DFT results

- NiPt₃S₄ in Fmmm, no. 69: DFT-r2SCAN length of lattice vector a 6.794 Å, b 6.984 Å, length of lattice vector c 12.09 Å, volumetric mass density 8.937 g cm⁻³, ⟨dNN⟩ 2.255 Å
- C₂₀H₁₂N₄NiS₈ in P1̄, no. 2, at 3 GPa: DFT (LDA) mean density of states in a window of roughly ±0.4 eV centred on EF 0.105 states/eV per atom, largest local spin magnetic moment μ_spin 0.000 μ_B
- HfZrTi₂O₈ in Pm, no. 6: DFT-HSE06 computed Eg 4.74 eV
- SrSbO3 in C2/m: DFT-HSE06 formation energy per atom -2.06 eV per atom
- AgPdSn in F4̄3m, no. 216, on the lattice of AgAuSn: DFT-PBEsol computed Eg 0.00 eV
- ZrSnPtS₆ in P3̄1c, no. 163: r2SCAN+rVV10 average volume per atom 22.3 A^3/atom
- Gd₂CN₂O₂ in P3̄m1, no. 164, +1.5% biaxial strain in the (0001) plane, other dimensions held: DFT-PBEsol total magnetic moment per atom 2.00 μB/atom
- RbIn2TiCl6 in R3: DFT-r2SCAN mean density of states in a window of roughly ±0.2 eV centred on EF 0.496 states/eV per atom, spin polarization near EF 100 %, largest local spin magnetic moment μ_spin 0.819 μ_B
- Mg₂AsN₃ in Cmc2₁, no. 36, +2.25% shear strain between [100] and [001]: LAK median ħω of optical transitions 9.082 eV
- Zr6SiGe5 in C2: MS2 computed Eg 0.00 eV
- Ba₂TlSbO₆ in R3̄, no. 148: DFT-r2SCAN formation energy per atom -2.11 eV per atom
- In₇GaAs₄P₄ in Pm, no. 6: SG4 (remark: doubtful: it includes the strain energy of another functional's geometry) formation energy per atom -0.15 eV per atom
- Mn₂Fe₅In in I4/mmm, no. 139, on the lattice of Mn2Fe5Al: DFT-PBEsol elastic-constant Debye temperature TD 425.4 K
- ordered ZrSe₁.₂Te₀.₈ in P3̄m1, no. 164, +1% biaxial strain in the (0001) plane: DFT (LDA) mean density of states in a window of roughly ±0.4 eV centred on EF 0.290 states/eV per atom
- Fe2Sb3 in R-3c: r2SCAN+rVV10 mean density of states in a window of roughly ±0.2 eV centred on EF 0.674 states/eV per atom, spin polarization near EF -26.57 %, largest local spin magnetic moment μ_spin 2.437 μ_B
- C₁₄H₁₆N₂S₆ in P1̄, no. 2, at 4 GPa: rVV10 average volume per atom 9.5 A^3/atom
- InBPAs in Pmn2₁, no. 31: DFT-PBEsol (remark: doubtful: the gap is so narrow that the bands may be crossed or inverted) computed Eg 0.11 eV
- BaPtTeS₆ in P3̄1c, no. 163: DFT-r2SCAN reciprocal of the direction-averaged inverse hole effective mass 1.874 m_0, relative energy vs. P312 ordering 0.127 meV per atom
- CaP₂O₄ in I4/mmm, no. 139: DFT-HSE06 computed direct band gap 2.009 eV, reciprocal of the direction-averaged inverse hole effective mass 0.727 m_0
- ordered Sn₀.₁₂₅Ge₀.₇₅Si₀.₁₂₅ in Amm2, no. 38: DFT (LDA) computed Eg 0.00 eV
- RuPt₃Al₄ in P4/mmm, no. 123: HSE12s bulk modulus K 215 GPa
- HgGeSe in P21/m: DFT-PBEsol (remark: doubtful) length of lattice vector c 9.106 Å
- TeSe₃O in P1, no. 1, -1.5% biaxial strain in the (001) plane: DFT-HSE06 computed direct band gap 1.937 eV
- C₁₈H₄F₄N₄Se₄ in P1̄, no. 2: HSE06+D3 computed direct band gap 2.224 eV
- K₃Ca₂F₇ in I4/mmm, no. 139: PET-MAD-S 1.6 (machine-learned potential) formation energy per atom -3.58 eV per atom
- Hf₂Ta₇C₆ in P1, no. 1: PET-OMAD-S (machine-learned potential) wavenumber of the lowest-lying optical phonon at the Brillouin zone centre (negative if imaginary) 91.21 cm⁻¹
- FeCoPtPd in Pmmm, no. 47: PBEsol+DMFT largest long-lived d-shell local moment in the paramagnetic state 2.749 μ_B, maximum instantaneous local moment of a d shell 2.922 μ_B
- RePd2Co in I4/mmm: HSE12 computed Eg 0.00 eV
- SnZnSSe in P3m1, no. 156, +1% biaxial strain in the (0001) plane: r2SCAN+rVV10 me* 0.53 m_0
- zinc-blende SnTe: DFT-PBEsol average volume per atom 44.5 A^3/atom [experimental value: SnTe (Fm-3m): volume = 31.45 Å³/atom (diffraction)]
- CeNiMg in P6̄2m, no. 189: SevenNet-l3i5 (machine-learned potential) bulk modulus K 62 GPa
- YSi₃ in I4/mmm, no. 139: DFT-PBEsol formation energy per atom -0.46 eV per atom